Calculations on monoclinic Y₂SbSe in C2/m with LAK yield an electronic DOS in a window of about ±0.4 eV centered on the Fermi energy of 0.373 states/eV per atom.

With PBEsol, we obtain for Sn7Si3C4 in R3m an electronic DOS in a window of about ±0.4 eV centered on the Fermi energy of 0.342 states/eV per atom.

With HSE06, we obtain for MnP-type platinum monogermanide in Pnma an electronic DOS in a window of about ±0.4 eV centered on the Fermi energy of 0.219 states/eV per atom and a Γ-point frequency of the computational cell's topmost phonon branch of 258.3 1/cm.

Calculations on Ag2FePbS4 in Fmm2 with rev-vdW-DF2 yield an electronic DOS in a window of about ±0.4 eV centered on the Fermi energy of 0.491 states/eV per atom and a maximum local spin moment of 2.589 μ_B.

Calculations on tetragonal Fe₂AlGaGe₂ in P4mm with HSE06 yield an electronic DOS in a window of about ±0.4 eV centered on the Fermi energy of 0.307 states/eV per atom and an enthalpy of mixing ΔH_mix from the P4/nmm end members FeAlGe and FeGaGe of -3.097 meV atom⁻¹.

With WC, we obtain for triclinic Mn₂WCo₃Pt₃Ni₃ in P1̄ an electronic DOS in a window of about ±0.4 eV centered on the Fermi energy of 1.011 states/eV per atom, a spin polarization around the Fermi energy of -5.32 % and a maximum local spin moment of 3.518 μ_B.

With rev-vdW-DF2, we obtain for orthorhombic W₂Al₂S₅O₃ in Imm2 (remark: doubtful) an electronic DOS in a window of about ±0.4 eV centered on the Fermi energy of 0.222 states/eV per atom.

Calculations on monoclinic ZrTe₂S in P2₁/m with SCAN+rVV10 (remark: doubtful: this method may have relaxed the cell to another structure than the given one) yield an electronic DOS in a window of about ±0.4 eV centered on the Fermi energy of 0.205 states/eV per atom.

As measured, Ti3AlC (Pm-3m) has a shear modulus of 83.4 GPa (powder) and a Young's modulus of 208.9 GPa (powder). Calculations on perovskite Ti₃AlC with r2SCAN yield an electronic DOS in a window of about ±0.4 eV centered on the Fermi energy of 0.642 states/eV per atom, a Voigt–Reuss–Hill shear modulus of 106.4 GPa, a Young's modulus (Voigt–Reuss–Hill average) of 261.8 GPa, a C11 of 333.6 GPa, a C12 of 75.78 GPa and a C44 of 93.55 GPa.

With r2SCAN, we obtain for tetragonal Mg₂PtAuSb₂ in P4̄m2 an electronic DOS in a window of about ±0.4 eV centered on the Fermi energy of 0.227 states/eV per atom, a Voigt–Reuss–Hill shear modulus of 42.69 GPa, a Young's modulus (Voigt–Reuss–Hill average) of 110.9 GPa, a Γ-point frequency of the computational cell's topmost phonon branch of 251.7 1/cm, an enthalpy of mixing ΔH_mix from the F4̄3m end members MgPtSb and MgAuSb of -30.66 meV atom⁻¹ and a Hill-averaged Poisson ratio of 0.299.

Calculations on Ta2V in P4/nmm with optB88-vdW yield an electronic DOS in a window of about ±0.4 eV centered on the Fermi energy of 1.430 states/eV per atom.

Calculations on tetragonal RuPb₂ in I4/mcm (keeping the RuSn₂ lattice) with LDA yield an electronic DOS in a window of about ±0.4 eV centered on the Fermi energy of 0.723 states/eV per atom and a Γ-point frequency of the computational cell's topmost phonon branch of 238.6 1/cm.

Calculations on orthorhombic ZrTi₂O in Cmmm with LDA yield an electronic DOS in a window of about ±0.4 eV centered on the Fermi energy of 0.614 states/eV per atom.

With WC, we obtain for MgLa2N2 in Fmmm an electronic DOS in a window of about ±0.4 eV centered on the Fermi energy of 0.366 states/eV per atom.

With HSEsol, we obtain for tetragonal IrPt₄ in I4/m an electronic DOS in a window of about ±0.4 eV centered on the Fermi energy of 0.987 states/eV per atom.

Calculations on tetragonal Sc₆Ag₄AlIn in I4/mmm with r2SCAN yield an electronic DOS in a window of about ±0.4 eV centered on the Fermi energy of 0.740 states/eV per atom.

Calculations on trigonal Nb₅WC₃N₃ in P3m1 with PBEsol yield an electronic DOS in a window of about ±0.4 eV centered on the Fermi energy of 0.356 states/eV per atom, a Voigt–Reuss–Hill shear modulus of 191.2 GPa, a Young's modulus (Voigt–Reuss–Hill average) of 482.4 GPa, a C11 of 616.6 GPa, a C12 of 207.2 GPa and a C13 of 178.5 GPa.

With PBEsol+SOC, we obtain for Cr3Fe3Ir2N2 in Fmmm (remark: doubtful) an electronic DOS in a window of about ±0.4 eV centered on the Fermi energy of 1.060 states/eV per atom, a maximum local spin moment of 2.280 μ_B and a largest single-atom μ_orb (magnitude) of 0.083 μ_B.

With PBEsol, we obtain for monoclinic CaLaPt₄ in C2/m an electronic DOS in a window of about ±0.4 eV centered on the Fermi energy of 0.645 states/eV per atom.

Calculations on monoclinic Ta₁₀ZrV in C2/m with r2SCAN yield an electronic DOS in a window of about ±0.4 eV centered on the Fermi energy of 1.388 states/eV per atom.

With AM05, we obtain for monoclinic Sr₂CaNi₃Si₆ in C2/m an electronic DOS in a window of about ±0.4 eV centered on the Fermi energy of 0.366 states/eV per atom.

With HSE06, we obtain for tetragonal Ta₄GaGe in I422 an electronic DOS in a window of about ±0.4 eV centered on the Fermi energy of 0.425 states/eV per atom and a Γ-point frequency of the computational cell's topmost phonon branch of 310.3 1/cm.

With r2SCAN, we obtain for monoclinic Cu₄AlGaS₆ in Cm (under biaxial strain of -1.2% in the (001) plane) an electronic DOS in a window of about ±0.4 eV centered on the Fermi energy of 0.504 states/eV per atom, a strain energy of 2.603 meV atom⁻¹ and an average in-plane stress (tensile positive) of -1.907 GPa.

Calculations on cubic MoSTe in F4̄3m with HSE12 yield an electronic DOS in a window of about ±0.4 eV centered on the Fermi energy of 0.440 states/eV per atom.